Task: estimate the DFT (r2SCAN) result for ZnV2O4 (I41/amd) (remark: doubtful: it includes the strain energy of another functional's geometry).
Answer: ΔEf -2.41 eV atom⁻¹

Task: estimate the r²SCAN+D3(BJ) result for ordered SnS1.5Se0.5 (#8) (biaxially strained by -1.5% in the (100) plane).
Answer: strain energy 5.359 meV per atom and half-trace of the in-plane stress tensor (compression negative) -2.456 GPa

Q: What does PET-OMat-S (machine-learned potential) give for NaCrO2 (C2/m) (remark: doubtful)?
A: The bulk modulus B0 is 121 GPa.

Q: What does GLLB-SC give for CoSSb (#198) (uniaxial [001] strain of -1.5%, laterally clamped)?
A: The calculated direct band gap is 0.943 eV.
Experiment gives unstrained CoSSb (Pbca) a band gap of 0.62 eV (single crystal, 10 K, absorption edge in optical conductivity).

Task: estimate the DFT (PBEsol) result for Heusler InMgPd2.
Answer: frequency of the lowest Γ-point optical mode (negative values denote imaginary frequencies) 111.5 1/cm

Q: What does PET-OMat-S (machine-learned potential) give for C7Mo6W (#8) (biaxially strained by -1% in the (100) plane)?
A: The strain energy is 4.849 meV per atom and the half-trace of the in-plane stress tensor (compression negative) is -7.468 GPa.

Task: estimate the DFT (PBEsol) result for calcite-type BO3Sc (#167).
Answer: frequency of the lowest Γ-point optical mode (negative values denote imaginary frequencies) 174.2 1/cm

Task: estimate the DFT (LDA) result for O6PbSrTi2 (#225).
Answer: electron effective mass m* 0.57 m₀

Task: estimate the PBE+U result for Sr2CuNi2O5 (Cmmm).
Answer: volume per atom 13.5 Å3/atom

Q: What does PW91 give for N3O4Sc3Ta2 (#119)?
A: The electronic density of states near the Fermi level (within about 0.4 eV) is 0.419 states/eV per atom.

Q: What does DFT (PBE) give for KSbN2O8 (R-3)?
A: The lattice parameter along the a axis is 4.611 Å, the lattice parameter c is 24.09 Å, the density ρ is 3.558 g/cm³, the nearest-neighbor distance averaged over all atoms is 1.553 Å, the shortest N nearest-neighbour distance is 1.244 Å and the distance from nitrogen to the furthest atom in its first coordination sphere is 1.244 Å.

Q: What does DFT (LDA) give for As2In3P (#119) (remark: doubtful: the gap is so narrow that the bands may be crossed or inverted)?
A: The calculated direct band gap is 0.025 eV.
In the lab, As2In3P (alloy, F-43m) shows a band gap of 0.7 eV (0 K, transmission edge and photoluminescence).

Task: estimate the DFT (PBEsol) result for GeNa2O3 (#36) (biaxially strained by +3% in the (001) plane).
Answer: electron effective mass m* 0.42 m₀

Q: What does DFT (PBEsol) give for ordered Ga0.75Al0.25N (#156) (under 5 GPa)?
A: The lattice parameter along the a axis is 3.138 Å, the lattice parameter c is 10.20 Å, the density ρ is 5.580 g/cm³, the nearest-neighbor distance averaged over all atoms is 1.909 Å, the shortest Al nearest-neighbour distance is 1.881 Å and the distance from aluminum to the furthest atom in its first coordination sphere is 1.899 Å.

Q: What does HSE06@PBE give for AgInAsCl (P3m1)?
A: The calculated bandgap energy is 1.02 eV.

Q: What does GW (G0W0@PBEsol) give for zinc blende GaN (biaxially strained by +1% in the (110) plane)?
A: The calculated direct band gap is 2.718 eV.
In the lab, unstrained GaN (zincblende, F-43m) shows a band gap of 3.3 eV (0 K).